Computed values

crystal  space group  case  measured  method  remark  result
TiSnO4  Cmmm  constrained to the GeSnO4 lattice  -  DFT (PBEsol)  -  average electronic part of the relative permittivity 5.660; static refractive index n(0) averaged over directions 2.379
aluminum antimonide (AlSb)  F-43m  +1.5% axial strain in the [001] direction  unstrained AlSb (F-43m): electronic permittivity 10 (300 K)  DFT (PBE)  -  average electronic part of the relative permittivity 11.80
BeZnSeTe  Pmm2  +3.6% biaxial strain in the (100) plane, other dimensions held  -  PBE+D3(BJ)  doubtful  average electronic part of the relative permittivity 6.841
HZO (HfZrO4)  P-4m2  +3% axial strain in the [001] direction  -  DFT (PBEsol)  -  average electronic part of the relative permittivity 5.200; static refractive index n(0) averaged over directions 2.280; extraordinary minus ordinary refractive index -0.135
Cs2Rb2Cl3Br  P4mm  biaxially strained by +0.8% in the (100) plane  -  DFT (r2SCAN)  -  average electronic part of the relative permittivity 2.586
InAl3Sb4  Pmm2  -2.25% biaxial strain in the (100) plane, other dimensions held  -  DFT (PBE)  doubtful  average electronic part of the relative permittivity 13.29; static refractive index n(0) averaged over directions 3.646
h-ScN  P63/mmc  -1% uniaxial strain along [0001]  ScN (Fm-3m): electronic permittivity 8.3 (film, spectroscopic ellipsometry); unstrained ScN (Fm-3m): refractive index 2.46  DFT (PBEsol)  doubtful  average electronic part of the relative permittivity 8.283; static refractive index n(0) averaged over directions 2.878
Sc2InN3  P-3m1  +2% axial strain in the [0001] direction  -  r²SCAN+D3(BJ)  -  average electronic part of the relative permittivity 8.444; static refractive index n(0) averaged over directions 2.906; extraordinary minus ordinary refractive index -0.009
rock salt ytterbium monoselenide  -  -  -  DFT (PBEsol)  -  average electronic part of the relative permittivity 6.152; static refractive index n(0) averaged over directions 2.480; extraordinary minus ordinary refractive index 0.000
perovskite cesium cadmium fluoride  -  -  -  DFT (PBEsol)  -  average electronic part of the relative permittivity 2.643; static refractive index n(0) averaged over directions 1.626; extraordinary minus ordinary refractive index 0.000
GeSiO4  C2221  +2% axial strain in the [001] direction  -  PBE+D3  -  average electronic part of the relative permittivity 2.539; static refractive index n(0) averaged over directions 1.593
SnSiO4  Cmmm  biaxially strained by +3% in the (001) plane  -  DFT (PBE)  -  average electronic part of the relative permittivity 4.202; static refractive index n(0) averaged over directions 2.050